Calculated properties

Formula  Space group  Case  Method  Atomic volume [A^3/atom]  experiment
tantalum monoxide  P4/nmm  +1.2% [001] uniaxial strain  PET-MAD-S 1.6 (machine-learned potential)  11  unstrained TaO (Fm-3m): volume = 10.50 Å³/atom (diffraction)